Zn₂P₂O₇ in P2₁/c, monoclinic by r2SCAN -> calculated smallest valence-to-conduction band gap at the same k-point 5.090 eV
In5Ga3Se7S in P3m1 by r²SCAN+D3(BJ) -> formation energy -0.65 eV atom⁻¹
A15 V3Sn in Pm-3n by mTASK -> DOS near E_F (about ±0.2 eV) 1.266 states/eV per atom
CePt₂Zn₃ intermetallic in P6/mmm, hexagonal by TASK -> DOS near E_F (about ±0.2 eV) 1.044 states/eV per atom, spin polarization near the Fermi level 60.76 %, largest single-site spin moment (m_max) 0.775 Bohr magnetons
ScAgNiGa intermetallic in P6₃mc, hexagonal by PET-OMat-S (machine-learned potential) (remark: without LO-TO splitting) -> highest phonon wavenumber at q = 0 (without LO–TO splitting) 219 cm-1
InTlF6 in R-3 by HSE06 (remark: doubtful: it includes the strain energy of another functional's geometry) -> formation energy -2.25 eV atom⁻¹
In₆AsSb₅ in Pmm2, orthorhombic by LDA -> calculated energy band gap 0.00 eV
FeCo₃Pd₄Ni₆ intermetallic in Pm, monoclinic by HSE06 (remark: doubtful: the cell isn't fully relaxed) -> calculated energy band gap 0.00 eV
double perovskite BiLuBa₂O₆ by sX-LDA (remark: doubtful: it includes the strain energy of another functional's geometry) -> energy relative to the R3̄ phase 7.14 meV/atom
zircon VGdO₄, biaxially strained by +1.5% in the (100) plane by HSE06 -> total magnetic moment per atom 1.17 μ_B/atom
C₁₀H₁₀Cl₂CdN₆O₂ in P1̄, triclinic, 2 GPa by HSE12s -> calculated energy band gap 3.78 eV
C28H14S2 in P-1 by PBEsol+D3(BJ) -> hole effective mass (harmonic mean over directions) 2.676 mₑ
Ni2Cu3Au3 in P2/m, on the lattice of Pt2Cu3Au3 by vdW-DF-cx -> total magnetic moment per atom 0.07 μ_B/atom
Zn₆MgS₆Se in R3m, rhombohedral by r2SCAN -> volume 20.4 Å^3/atom
La₅Ag₄Sn intermetallic in P4/mmm, tetragonal, applied [110]–[001] shear of +3.38% by r2SCAN -> DOS near E_F (about ±0.2 eV) 0.893 states/eV per atom, strain-induced change in total energy 2.033 meV/atom, shear stress 0.676 GPa
C7H7NO3S in P-1, at 4 GPa by SCAN0 -> calculated smallest valence-to-conduction band gap at the same k-point 3.663 eV
Sn₂C₉Si₅ in R3m, rhombohedral by PBEsol (remark: doubtful) -> DOS near E_F (about ±0.4 eV) 0.174 states/eV per atom
AgGaS₂ (silver gallium sulfide) in P3m1, trigonal, ε = +3% along [112̄0], all other strain components zero by PBEsol -> calculated smallest valence-to-conduction band gap at the same k-point 0.846 eV [experiment: unstrained AgGaS2 (I-42d): band gap = 2.7 eV]
Al₂Cd₂Se₃Te₂ in P3̄m1, trigonal, biaxially strained by -1.5% in the (0001) plane by r²SCAN0 -> calculated energy band gap 2.69 eV
TiCo₂Sn intermetallic in P4/mmm, tetragonal, biaxially strained by -1% in the (001) plane by r2SCAN -> lowest q = 0 optical phonon frequency ν_opt (minus sign if imaginary) 137.8 cm-1
N in P6₃/mmc, hexagonal by GLLB-SC -> calculated smallest valence-to-conduction band gap at the same k-point 11.21 eV [experiment: N2 (Pa-3): optical gap = 8.5 eV (film, 6 K, VUV absorption)]
MnPd5 in Amm2, -0.75% uniaxial strain along [100] by PBEsol -> total magnetic moment per atom 0.00 μ_B/atom
AsCl₅ in C2/m, monoclinic by rev-vdW-DF2 (remark: doubtful) -> hole effective mass (harmonic mean over directions) 2.320 mₑ
HgCu₂GeSe₂Te₂ in C2, monoclinic by SG4 (remark: doubtful: it includes the strain energy of another functional's geometry) -> formation energy -0.12 eV atom⁻¹